- columbite cobalt niobate: r²SCAN+U length of lattice vector a 14.157 Å, unit-cell parameter b 5.744 Å, cell length c 5.046 Å; vs experiment: a = 14.134, b = 5.702, c = 5.038 Å (orthorhombic columbite, 2.5 K, Pbcn setting, diffraction, on the paper's own axes)
- rhombohedral SnP$_2$S$_6$ in R3: rev-vdW-DF2 length of lattice vector a 6.034 Å, cell length c 19.344 Å; vs experiment: a = 5.999, c = 19.424 Å (layered rhombohedral R3, hexagonal setting)